First-principles data

formula & symmetry & system & observed & theory & average volume per atom [Å³/atom] \\
\hline
AgAlSe2 & P-4m2 & - & AgAlSe2 (I-42d): volume 23.83 Å³/atom (diffraction) & PBEsol+D3(BJ) & 23.4 \\
CsTlBa2Br6 & R3, No. 146 & - & - & r2SCAN & 45.5 \\
Ca2Rh3Pd & R-3m, No. 166 & - & - & r2SCAN+rVV10 & 17.6 \\
Ru2PtNi & Cmmm & +2.4% biaxial strain in the (100) plane & - & PBEsol & 13.5 \\